Computed values

r²SCAN predicts that a neutral V_Mg center in LiMgH3 (R3c) (70-atom cell) has a calculated largest gap near E_F of 4.226 eV and a calculated energy separation between the highest filled and lowest empty states of 0.000 eV. HSE06@PBE predicts that a neutral As_Ga center in GaAlAsSb (Pmm2) (32-atom cell) has a calculated largest gap near E_F of 0.557 eV and a calculated energy separation between the highest filled and lowest empty states of 0.557 eV. HSE06@PBE predicts that a neutral Ga_Al center in Ga3AlO6 (R3) (40-atom cell) has a calculated largest gap near E_F of 4.586 eV and a calculated energy separation between the highest filled and lowest empty states of 4.586 eV. Experiment gives Al0.5Ga1.5O3 (alloy, monoclinic beta, C2/m) a band gap of 5.15 eV (film, XPS energy loss onset). LDA predicts that GeSi3 (Cmcm) has a calculated largest gap near E_F of 0.375 eV and a calculated energy separation between the highest filled and lowest empty states of 0.375 eV. rev-vdW-DF2 gives a neutral V_Se center in a sheet of HfSSe (36-atom cell) a calculated largest gap near E_F of 0.928 eV and a calculated energy separation between the highest filled and lowest empty states of 0.000 eV. LDA gives a neutral V_Zr center in reidite (zirconium(IV) silicate) (I41/a) (24-atom cell) a calculated largest gap near E_F of 3.200 eV and a calculated energy separation between the highest filled and lowest empty states of 0.000 eV. In experiments on undoped ZrSiO4 (body-centred tetragonal, I41/amd), the band gap is 6.5 eV (approximate). GFN1-xTB (tight binding) predicts that a Cr_W center (site 2 of 2) in W3MoSe8 (P-6m2) (1 in 9) has a calculated largest gap near E_F of 0.548 eV and a calculated energy separation between the highest filled and lowest empty states of 0.548 eV. rSCAN predicts that Ge5Si3 (P3m1) has a calculated largest gap near E_F of 0.596 eV and a calculated energy separation between the highest filled and lowest empty states of 0.596 eV. PBE+D3(BJ) predicts that rutile germanium(IV) oxide (P42/mnm) has a calculated largest gap near E_F of 1.636 eV and a calculated energy separation between the highest filled and lowest empty states of 1.636 eV. Experiment gives it an optical gap of 5.35 eV (rutile, direct-allowed transition). PBEsol predicts that ZrTi3O8 (P2/m) has a calculated largest gap near E_F of 1.993 eV and a calculated energy separation between the highest filled and lowest empty states of 1.993 eV. PBE+D3 predicts that a Ba_Cs center in vacancy-ordered double perovskite cesium hexachlorotellurate(IV) (1 in 8) has a calculated largest gap near E_F of 2.515 eV and a calculated energy separation between the highest filled and lowest empty states of 0.000 eV. Measurements on undoped Cs2TeCl6 (Fm-3m) find an optical gap of 2.51 eV (powder, optical absorption edge). revPBE predicts that a neutral P_In center in CuAu-ordered InGaP2 (P-4m2) (32-atom cell) has a calculated largest gap near E_F of 0.504 eV and a calculated energy separation between the highest filled and lowest empty states of 0.113 eV. As measured, undoped Ga0.5In0.5P (alloy, F-43m) has a band gap of 1.9 eV (298 K, direct, random alloy (disordered Ga/In)). WC gives a N_O center (next to 2 Al and 2 Y) in yttrium monoaluminate (R32) (16.7% N) a calculated largest gap near E_F of 2.660 eV and a calculated energy separation between the highest filled and lowest empty states of 0.342 eV. HSE03 gives a neutral Al-on-Sc antisite (site 1 of 2) in Sc3Al2N5 (C2/m) (30-atom cell) a calculated largest gap near E_F of 1.568 eV and a calculated energy separation between the highest filled and lowest empty states of 1.568 eV. r²SCAN gives InAl5N6 (P3m1) a calculated largest gap near E_F of 1.867 eV and a calculated energy separation between the highest filled and lowest empty states of 1.867 eV. PBE predicts that a Ga_Zn center in Li6ZnO4 (P42/nmc) (1 in 4) has a calculated largest gap near E_F of 3.327 eV and a calculated energy separation between the highest filled and lowest empty states of 0.000 eV. r2SCAN+rVV10 gives a neutral V_Te center (site 2 of 6) in a sheet of ScBiSb2Te6 (20-atom cell) a calculated largest gap near E_F of 0.429 eV and a calculated energy separation between the highest filled and lowest empty states of 0.429 eV. PBE0@PBE predicts that a neutral V_O center in potassium tetraoxorhenate(VII) (C2/c) (24-atom cell) (remark: doubtful) has a calculated largest gap near E_F of 4.075 eV. HSE06@PBE gives SnGe3TeSe3 (Pm) a calculated largest gap near E_F of 1.121 eV and a calculated energy separation between the highest filled and lowest empty states of 1.121 eV. PBE predicts that a neutral V_O center (site 1 of 2) in silicon(IV) oxide (P213) (24-atom cell) has a calculated largest gap near E_F of 5.554 eV and a calculated energy separation between the highest filled and lowest empty states of 5.554 eV. Experiment gives undoped SiO2 (phase not stated) a band gap of 9.1 eV (298 K). PBEsol gives In2Al3P4As (R3m) a calculated largest gap near E_F of 1.272 eV and a calculated energy separation between the highest filled and lowest empty states of 1.272 eV. r²SCAN predicts that an I_Se center in Cd2SeTe (R3m) (1 in 7) has a calculated largest gap near E_F of 0.657 eV and a calculated energy separation between the highest filled and lowest empty states of 0.000 eV. rev-vdW-DF2 gives a neutral V_Se center (3-fold site) in magnesium indium selenide (R-3m) (28-atom cell) a calculated largest gap near E_F of 0.366 eV and a calculated energy separation between the highest filled and lowest empty states of 0.366 eV. PBEsol gives GaAl4P3As2 (Cm) a calculated largest gap near E_F of 0.972 eV and a calculated energy separation between the highest filled and lowest empty states of 0.972 eV.